Compound & Symmetry & Functional & Remark & Result & experimental value \\
\hline
MnSrAsF & P4/nmm, #129 & HSE06 hybrid DFT & - & calculated least direct gap 1.89 eV & - \\
SrY2Si3O10 & P4/mmm & HSE06 hybrid DFT & - & calculated least direct gap 6.18 eV & - \\
TaSbO4 & C2/c, #15 & HSE06 hybrid DFT & - & calculated least direct gap 3.65 eV & TaSbO4 (Pna21): band gap = 3.7 eV (powder, diffuse reflectance) \\
CaLi2C & Fm-3m, #225 & HSE06 hybrid DFT & - & calculated least direct gap 1.22 eV & - \\
YTl2LiF6 & Fm-3m, #225 & HSE06 hybrid DFT & - & calculated least direct gap 5.65 eV; density 6.40 g/cm³; energy above competing phases 51 meV/atom & - \\
Bi3O2SCl3 & Pm & r2SCAN+rVV10 & - & calculated least direct gap 2.51 eV & - \\
zinc blende GaP & F-43m, #216 & HSE06 hybrid DFT & - & calculated least direct gap 2.80 eV & smallest direct gap = 2.76 eV (300 K) \\
CsSeO2F & Cm, #8 & HSE06 hybrid DFT & - & calculated least direct gap 4.22 eV & - \\
Pr6O8Se & P-31m, #162 & HSE06 hybrid DFT & 4f levels left out & calculated least direct gap 4.43 eV & - \\
tetragonal scheelite BiVO4 & I41/a & HSE06 hybrid DFT & - & calculated least direct gap 3.37 eV; calculated band gap with spin-orbit coupling 3.10 eV & - \\
Na3La3Sn2Se8 & R3m & r2SCAN meta-GGA & - & calculated least direct gap 0.96 eV; calculated band gap with spin-orbit coupling 0.85 eV & - \\
Al4Ga2O9 & C2/c, #15 & HSE06 hybrid DFT & - & calculated least direct gap 6.59 eV & - \\
AlMgSbTe & R3m, #160 & HSE06 hybrid DFT & - & calculated least direct gap 2.15 eV & - \\
Na2GeAs2 & Ibam, #72 & HSE06 hybrid DFT & - & calculated least direct gap 1.32 eV & - \\
c-Na3PSe4 & - & HSE06 hybrid DFT & - & calculated least direct gap 2.01 eV & - \\
SrLi2GeS4 & I-42m, #121 & HSE06 hybrid DFT & - & calculated least direct gap 3.24 eV & band gap = 3.75 eV (powder, optical absorption edge) \\
NbTlOBr4 & C2, #5 & HSE06 hybrid DFT & - & calculated least direct gap 2.10 eV & - \\
zinc-blende GaSb & F-43m & HSE06 hybrid DFT & - & calculated least direct gap 0.77 eV & band gap = 0.73 eV (298 K) \\
Si4O13P2 & P-1, #2 & HSE06 hybrid DFT & - & calculated least direct gap 7.46 eV & - \\
NiAs-type MnSe & - & HSE06 hybrid DFT & - & calculated least direct gap 2.70 eV; density 5.49 g/cm³ & MnSe (F-43m): band gap = 3.4 eV (film); MnSe (cubic, Fm-3m): density = 5.45 g/cm³ (298 K) \\
MoTe4Br & P-1, #2 & HSE06 hybrid DFT & - & calculated least direct gap 1.38 eV & - \\
Au5HgKS4 & P2/m, #10 & HSE06 hybrid DFT & - & calculated least direct gap 2.68 eV & - \\
CuSeCN & P6_3mc, #186 & HSE06 hybrid DFT & - & calculated least direct gap 3.12 eV & - \\
HgBaS2 & Pmc2_1, #26 & HSE06 hybrid DFT & - & calculated least direct gap 2.05 eV; calculated band gap with spin-orbit coupling 1.95 eV & - \\
BiSbI6 & P312, #149 & HSE06 hybrid DFT & - & calculated least direct gap 2.53 eV & - \\
AgLiCl2 & Pmn2_1, #31 & HSE06 hybrid DFT & - & calculated least direct gap 3.90 eV & - \\
InSn2Br5 & I4/mcm & HSE06 hybrid DFT & - & calculated least direct gap 3.09 eV & - \\
Cs2S2O5 & C2/c, #15 & HSE06 hybrid DFT & - & calculated least direct gap 5.99 eV & - \\
Cu2LiNaTe2 & R3m, #160 & HSE06 hybrid DFT & - & calculated least direct gap 1.65 eV; density 5.25 g/cm³ & - \\
NaBP2O7 & P2_1/c, #14 & HSE06 hybrid DFT & - & calculated least direct gap 8.13 eV & - \\
Ta3Mg2RbO10 & P4/mmm, #123 & HSE06 hybrid DFT & - & calculated least direct gap 3.81 eV; density 6.13 g/cm³; energy above competing phases 245 meV/atom & - \\
NaBaBr3 & Pnma & r2SCAN meta-GGA & - & calculated least direct gap 5.24 eV & - \\